First-principles data

As measured, SrBiO3 (P21/c) has a volume of 15.38 Å³/atom (diffraction). At the PBEsol+D3(BJ) level, SrBiO3 (R3) shows a mean atomic volume of 16 A^3/atom.

At the MACE-MPA-0 (machine-learned potential) level, gallium incorporated on the scandium sublattice (Ga_Sc) in ScInF4 (P-1) (on 1 of 6 sublattice sites) shows a substitution energy of 5.3 eV.

According to DFT-HSE06, RuPt5Pd4(110) (P4/mmm) (film 7.7 angstroms in thickness) has a workfunction of 5.4 eV.

According to r2SCAN+rVV10, selenium incorporated on the astatine sublattice (Se_At) (site 2 of 3) in K4NaAt5 (R-3m) (on 1 of 15 sublattice sites) has a total spin moment per cell of 1 μ_B and a maximum local spin moment of 0.823 μ_B.